| Crystal | Symmetry | Method | V/N [Å^3/atom] | measured |
|---|---|---|---|---|
| InSbSeTe2 | R3m, No. 160 | PBE+D3(BJ) | 29.1 | - |
| NbW2Mo2 | Fmmm, No. 69 | DFT (PBEsol) | 15.9 | - |
| ZnCd2F2Br4 | I4/mmm, No. 139 | PET-MAD-S 1.6 (machine-learned potential) | 29.8 | - |
| Sr2Pb3 | P4/mbm, No. 127 | DFT (PBE) | 35.7 | volume = 34.18 Å³/atom (293 K, diffraction) |
| Al4In2P3As3 | Cm, No. 8 | PET-OMat-S (machine-learned potential) | 23.9 | - |
| YScGeSiO7 | P1, No. 1 | DFT (PBE) | 13.0 | - |
| Ba4BiAs | Cmcm, No. 63 | MACE-MPA-0 (machine-learned potential) | 42.2 | - |
| SiO2 | Pna21, No. 33 | Vashishta (force field) | 14.1 | SiO2 (P3221): volume = 12.56 Å³/atom (diffraction) |
| AuCu | Pmmn, No. 59 | MACE-MPA-0 (machine-learned potential) | 15.2 | AuCu (P4/mmm): volume = 14.39 Å³/atom (diffraction) |
| LiMg7 | P-6m2, No. 187 | MACE-MPA-0 (machine-learned potential) | 22.4 | - |
| CaMg2I6 | C2/m, No. 12 | MACE-MPA-0+D3(BJ) (machine-learned potential) | 35.8 | - |
| Fe3Co3PdPt2Ni3 | Pm, No. 6 | DFT (PBEsol) | 11.9 | - |